First-principles data

With LDA, we obtain for tetragonal ordered Ba0.5Ca0.5FCl [P4mm] (remark: without LO-TO splitting) a top optical phonon of 323 cm⁻¹.

With optB88-vdW, we obtain for tetragonal ordered Mg0.5Zn0.5O [P-4m2] (biaxially strained by +1.5% in the (001) plane, cell otherwise fixed) an energy relative to the unstrained cell of 4.460 meV/atom and a mean in-plane stress, positive in tension of 3.660 GPa.

Calculations on monoclinic ordered Ta0.5Nb0.5As0.25P0.75 [C2] (-2% axial strain in the [010] direction) with PBEsol yield a volume of 15.8 Å³ per atom.

With PBE, we obtain for tetragonal Co2HfSi2 [I4/mmm] (under 12 GPa pressure) a change in volume of -5.394 %.

With PBEsol, we obtain for 3R-AlCuO2 (-0.8% (0001) biaxial strain) (remark: without LO-TO splitting) a top optical phonon of 758 cm⁻¹. As measured, unstrained AlCuO2 (delafossite, R-3m) has a highest zone-centre phonon of 767 cm⁻¹ (powder, Raman spectroscopy).

Calculations on beta-NOTa (-4.5% (001) biaxial strain) with PET-MAD-S 1.6 (machine-learned potential) yield an energy relative to the unstrained cell of 84.13 meV/atom and a mean in-plane stress, positive in tension of -29.01 GPa.

Calculations on monoclinic Fe2Mn [C2/m] with MEAM (force field) (remark: doubtful) yield a bulk modulus of 160 GPa.

With PBEsol, we obtain for rhombohedral ordered Ga0.5Al0.5 [R-3m] a density of states within about 0.2 eV of the Fermi level of 0.410 states/eV per atom and a mean Fermi velocity of 14.07 10⁵ m/s.